Computed values

| Formula | Symmetry | System | Theory | Remark | Cell volume per atom [Å³/atom] | experiment |
|---|---|---|---|---|---|---|
| CuAu-ordered AlAs2Ga | P-4m2, tetragonal | -3% [100] uniaxial strain | LDA | - | 21.8 | - |
| ZrPtSi2 | Pmn21 | +1.2% biaxial strain in the (001) plane | MACE-MPA-0 (machine-learned potential) | - | 15.9 | - |
| orthorhombic GeSiTi | Fdd2, orthorhombic | +1% [010] uniaxial strain | GGA-PBEsol | - | 14.7 | - |
| rhombohedral HgMgS5Zn3 | R3m, rhombohedral | - | LDA | - | 20.8 | - |
| tetragonal BiLiPd2 | P4/mmm, tetragonal | P4/mmm atomic arrangement with 33% mixed pairs | SevenNet-0 (machine-learned potential) | - | 18.0 | - |
| Na2Cr2SnO6 | C2/m | - | PBE+U | - | 12.4 | - |
| orthorhombic CuF4P | Cmmm, orthorhombic | under 8 GPa pressure | SevenNet-0 (machine-learned potential) | doubtful: it relaxed to a cell whose proportions differ from the given one's by over 8% | 11.8 | - |
| GeSi5N8 | I-4 | -0.8% biaxial strain in the (001) plane | GGA-PBE | - | 10.0 | - |
| Zn2SSe | P-4m2 | - | PET-MAD-S 1.6 (machine-learned potential) | - | 21.1 | - |
| B2 ruthenium monoaluminide | - | +1.6% [001] uniaxial strain | GGA-PBE | - | 13.7 | unstrained RuAl (Pm-3m): volume 13.39 Å³/atom (diffraction) |
| tetragonal BaCaO6Ru2 | P4/mmm, tetragonal | under 10 GPa pressure | SevenNet-l3i5 (machine-learned potential) | - | 11.8 | - |
| orthorhombic CMoNNb | Pmm2, orthorhombic | - | GGA-PBEsol | - | 10.4 | - |